First-principles data

DFT-r2SCAN predicts that CaPt₃(210) surface (Pm3̄m, no. 221) has a WF of 3.93 eV.
DFT-r2SCAN gives Ni₃Zn(110) surface (I4/mmm, no. 139) a WF of 4.28 eV.
DFT-r2SCAN predicts that L12 Pt₃Zn(111) surface has a WF of 5.19 eV.
DFT-r2SCAN predicts that ScOsB₂(101) surface (Pnma, no. 62) has a WF of 3.06 eV.
DFT-r2SCAN predicts that the (02-21) surface of CoCuSb2 (P-3m1) has a WF of 4.59 eV.
DFT-r2SCAN predicts that Hf₃V₂Ga₆(001) surface (Pmmn, no. 59) has a WF of 4.21 eV.
DFT-r2SCAN gives monoclinic Co₄Al₁₃(010) surface (C2/m, no. 12) (treated as non-magnetic) a WF of 4.33 eV.
r²SCAN+rVV10 predicts that Y₅InTe₄(105) surface (Immm, no. 71) has a WF of 3.41 eV.
DFT-r2SCAN predicts that Y₃GaO(110) surface (Cmcm, no. 63) has a WF of 2.82 eV.
DFT-r2SCAN predicts that Ta₃Fe₃AlSi₅(101) surface (Immm, no. 71) has a WF of 3.93 eV.
DFT-r2SCAN gives CuAu₈(211) surface (I4/mmm, no. 139) a WF of 4.99 eV.
r²SCAN+rVV10 predicts that TiNi₂Cu(100) surface (Pmmn, no. 59) (treated as non-magnetic) has a WF of 4.74 eV.
DFT-r2SCAN gives anti-NiAs-type NbN(202̄1) surface a WF of 3.67 eV. Experiment gives NbN (phase not stated) a work function of 3.92 eV.
DFT-r2SCAN predicts that the (106) surface of Ti8NiZn3 (P4/mmm) (no spin) has a WF of 4.37 eV.
DFT-r2SCAN predicts that WReB(113) surface (Fmmm, no. 69) has a WF of 5.00 eV.
DFT-r2SCAN predicts that BaRh₃Si₂(011) surface (Imma, no. 74) has a WF of 2.38 eV.
DFT-r2SCAN predicts that the (11-22) surface of Zr5PdSb3 (P63/mcm) has a WF of 3.82 eV.
DFT-r2SCAN predicts that the (11-2) surface of Ta5Os (C2/m) has a WF of 4.70 eV.
DFT-r2SCAN gives Chevrel-phase Mo₃Se₄(31̄2̄1) surface a WF of 5.37 eV.
r²SCAN+rVV10 predicts that Th₂In(312) surface (I4/mcm, no. 140) has a WF of 3.50 eV.
DFT-r2SCAN predicts that MgCo₆Ge₆(101̄1) surface (P6/mmm, no. 191) (treated as non-magnetic) has a WF of 3.88 eV.
DFT-r2SCAN gives Ba₆BiP₃(103̄) surface (P2₁/m, no. 11) a WF of 2.02 eV.
DFT-r2SCAN gives Zr₄N₃(101) surface (C2/m, no. 12) a WF of 2.97 eV.
r²SCAN+rVV10 gives Ag₂Te₂Se(110) surface (R3̄m, no. 166) a WF of 5.30 eV.
r²SCAN+rVV10 predicts that Y₂BiO₂(001) surface (I4/mmm, no. 139) has a WF of 5.39 eV.
r²SCAN+rVV10 predicts that A15 Mo₃Si(211) surface (Pm3̄n, no. 223) has a WF of 4.33 eV.
r²SCAN+rVV10 gives the (101) surface of RhAs (Pnma) a WF of 5.16 eV.
r²SCAN+D4 gives C(0001) surface (R3̄m, no. 166) a WF of 4.29 eV. Experimentally, C (graphite (HOPG), P63/mmc) has a work function of 4.56 eV ((0001) face, UPS secondary electron cut-off).
DFT-r2SCAN predicts that CsCl-type YZn(211) surface has a WF of 3.27 eV.
DFT-r2SCAN predicts that the (20-25) surface of Mo6Ni7 (R-3m) has a WF of 4.59 eV.
DFT-r2SCAN predicts that Ti₃MoIr₂(011̄2) surface (P3̄m1, no. 164) has a WF of 4.63 eV.
DFT-r2SCAN predicts that Mn₃FeGe₂(310) surface (Cm, no. 8) has a WF of 4.45 eV.